First-principles data

According to rev-vdW-DF2, AlB<sub>2</sub>N<sub>3</sub> (P6<sub>3</sub>/mcm) has a heat of formation of -1.1 eV atom⁻¹. According to DFT-PBE, MoW<sub>2</sub>O<sub>9</sub> (Cmmm) (+1.6% biaxial strain in the (100) plane) has a lattice constant a of 7.425 Å, a lattice parameter b of 13.10 Å, a unit cell dimension c of 3.891 Å, a density of 5.334 g/cc, a mean nearest-neighbour (NN) spacing of 1.928 Å and a shortest W nearest-neighbour distance of 1.914 Å. According to DFT-PBE, RhLiRb<sub>2</sub>Br<sub>6</sub> (P-3m1) (on the lattice of Rb2LiRhCl6) has a calculated direct band gap of 1.270 eV. At the DFT (LDA) level, FeCoSi2 (P21) shows a net spin moment of 0.2 Bohr magnetons per atom. As measured, ThO2 (Fm-3m) has a band gap of 5.75 eV. At the DFT (LDA) level, thorianite (ThO<sub>2</sub>) shows a calculated direct band gap of 4.415 eV. According to DFT-PBEsol, TaPb<sub>2</sub>FeO<sub>6</sub> (C2/m) has a net spin moment of 0.5 Bohr magnetons per atom. At the DFT-PBE level, CoGe<sub>2</sub>NiSi<sub>4</sub> (Pm) shows a mean bond length between the Ge site and its 10 nearest neighbours of 2.890 Å. According to DFT-PBE, Al<sub>3</sub>Ga<sub>2</sub>P<sub>2</sub>As<sub>3</sub> (Cm) (remark: doubtful: it includes the strain energy of another functional's geometry) has a heat of formation of -0.5 eV atom⁻¹. According to DFT-PBE, PdAu (R-3m) (+2.4% biaxial strain in the (10-10) plane) has a calculated band-gap energy of 0.0 eV. According to DFT-PBEsol, HgPbSe<sub>2</sub> (P-4m2) has a heat of formation of -0.2 eV atom⁻¹. According to PET-MAD-S 1.6 (machine-learned potential), NaCuSe (P4/nmm) (+1.2% uniaxial strain along [110]) has an energy difference ΔE with respect to the unstrained lattice of 0.393 meV per atom and a uniaxial stress (tension positive) of 0.533 GPa. At the PBE+D3(BJ) level, Bi2Se (P-3m1) shows a heat of formation of -0.2 eV atom⁻¹. According to DFT-PBEsol, PdCo11 (Pmm2) (at 10 GPa) has a net spin moment of 1.5 Bohr magnetons per atom. In experiments on unstrained Sn4Pt (orthorhombic Sn4Pt type, Ccce), the band gap is 0 eV (metallic, no gap). At the DFT-PBEsol level, Sn<sub>4</sub>Pt (Ccce) (+1.5% biaxial strain in the (001) plane, other dimensions held) shows a calculated band-gap energy of 0.0 eV. According to PET-MAD-S 1.6 (machine-learned potential), NbTaP<sub>2</sub> (P-6) has a lowest ω<sub>opt</sub>(Γ) (< 0 if imaginary) of -87.42 cm-1. At the rev-vdW-DF2 level, a sheet of GeSc2SeTe3 shows a mean 2D Young's modulus of 88.44 N/m.